First-principles data

HSE06 gives zircon-type YVO4 a total magnetic moment per atom of 0.0 μB/atom.
r2SCAN+U predicts that Sr4MnTi3O12 [Im-3m] has a formation enthalpy of -3.2 eV/atom.
r2SCAN gives the (10-11) face of Pd1 Rh1 Te2 [P-3m1] (slab: large) an adsorption energy of OH calculated with the r²SCAN functional of 0.91 eV, an adsorption energy of OOH calculated with the r²SCAN functional of 4.33 eV and an OH adsorption energy minus OOH adsorption energy with the r2SCAN meta-GGA functional of -3.41 eV.
r2SCAN gives the (0001) face of Fe1 Ir2 Ni2 [R-3m] a WF of 5.6 eV.
r2SCAN predicts that the (11-3) face of Mg3 O12 Te1 W2 [P2/c] has a surface energy γ of 0.9 J m⁻².
HSE06 predicts that Cs5 F9 O6 Ti4 [P63/mmc] has a formation enthalpy of -3.1 eV/atom.
r2SCAN gives Ba1 La1 O8 Y4 [Amm2] a total magnetic moment per atom of 0.0 μB/atom.
r2SCAN gives BaTa3W3N9 [P31m] a B0 of 161 GPa.
r2SCAN gives the (1110) face of Al8 Ni6 Pt4 Ti1 Zn1 [P4/mmm] (remark: on (1 1 10), C next to Ti, H to Pt and Ti) a dissociation barrier of adsorbed CH4 (r2SCAN) of 0.74 eV, a DFT-r2SCAN reaction barrier for CH4 dissociation starting from the free molecule and clean surface of 0.45 eV and a r2SCAN transition-state energy for CH4 dissociation of 0.45 eV.
r2SCAN+rVV10 gives the (010) surface of Y2C2Te [Cmcm] a surface energy γ of 1.2 J m⁻².
r2SCAN gives TiNb2Si6 [C222] a D_calc of 5.16 g/cm3, a ΔE vs. competing phases of 0 meV/atom, a cohesive energy of 5.60 eV/atom and an electronic DOS g(EF) of 0.23 per eV per atom.
r2SCAN gives MgPt2Al [Fm-3m] a D_calc of 12.37 g/cm3, a cohesive energy of 5.14 eV/atom and an electronic DOS g(EF) of 0.371 per eV per atom.
HSE06 with spin-orbit coupling where it matters, averaged at 300 K, over all directions predicts that In2 Ra1 Te4 [Cccm] (carriers: holes) has a HSE06 mean hole effective mass mh* of 0.52 m_0.
r2SCAN gives the (103) face of Cu2 Si2 Th1 [I4/mmm] a surface energy γ of 1.3 J m⁻².
r2SCAN gives the (11-20) face of ordered Ge0.125Si0.875C [P63mc] a surface energy γ of 3.0 J m⁻².
r2SCAN+rVV10 gives the (230) face of Li3 Sb1 Se4 [Pmn21] a surface energy γ of 0.3 J m⁻².
r2SCAN gives β-brass (CuZn) a volume per atom of 12 Å^3/atom. In experiments on it, the volume is 12.77 Å³/atom (diffraction).
r2SCAN predicts that the (210) face of Cr1 Nb2 O3 [P4/mmm] has a surface energy γ of 1.9 J m⁻².
the study of a defect (r2SCAN+rVV10, against HSE06's band edges, with one trapped carrier's self-interaction removed) predicts that a Zr_{Ta} center in Br1 O7 Ta3 [Cmcm] has a defect formation energy for a midgap Fermi level, minimized over the allowed atomic chemical potentials of 1.02 eV.
r2SCAN gives Fe2 Ga5 N7 [Imm2] a D_calc of 5.80 g/cm3, a ΔE vs. competing phases of 63 meV/atom and a cohesive energy of 4.52 eV/atom.
HSE06 predicts that Cs4 Ge1 Te4 [P-43n] has a calculated electronic band gap of 2.4 eV.
PBEsol gives the (0001) face of Pt12 Rh21 Ta7 [P-6m2] a surface energy γ of 1.5 J m⁻².
r2SCAN gives Ni1 Rh3 [Pm-3m] a highest magnetic moment on any atom of 1.04 μB, a saturation magnetisation μ_0M_s of 0.59 T, a Fermi-level spin polarization magnitude of 34 % and a magnetic energy difference ΔE = E_other − EFM (lowest-energy other order) of 45.8 meV per magnetic atom.
r2SCAN predicts that the (0001) face of Al2 Ca1 O4 [P63] has a surface energy γ of 1.5 J m⁻².
HSEsol gives O4 S1 Sr1 [Cmcm] a calculated minimum direct band gap of 8.09 eV, a D_calc of 3.57 g/cm3 and a ΔE vs. competing phases of -310 meV/atom. Experiment gives O4 S1 Sr1 (celestite, Pnma) a density of 4 g/cm³ (specific gravity).
r2SCAN gives N2 Th1 Ti1 [Cmcm] a volume per atom of 15 Å^3/atom.
a hybrid's calculation of manganese's light (HSE06 ΔSCF on r2SCAN+U's structure, scaled to measurement) gives Mg3ZnO4 [Pmn21] an emission energy Eem of Mn²⁺ of 2.32 eV.
HSE06, as a correction to r2SCAN+rVV10 predicts that the (110) face of Al2 Cs1 Sb1 Te2 [P-4m2] has a HSE06 ionization potential of 4.95 eV and an electron affinity (EA) from the HSE06 hybrid functional of 3.20 eV.
r2SCAN+rVV10 gives perovskite BaZrS3 [Pnma] a static relative permittivity εr screening a point charge of 61.7.
r2SCAN+rVV10 predicts that Ag8 Cd3 Mn1 S4 Si1 Sn3 Te12 [Pm] has a calculated electronic band gap of 0.4 eV.
r2SCAN+U predicts that olivine Mn2GeO4 has a D_calc of 4.78 g/cm3 and a ΔE vs. competing phases of -23 meV/atom. In experiments on Mn2GeO4 (Pnma), the density is 4.79 g/cm³ (α, olivine type, X-ray density).
r2SCAN gives the (201) surface of Cs3AsO [Cm] (remark: may be polar) a surface energy γ of 0.2 J m⁻².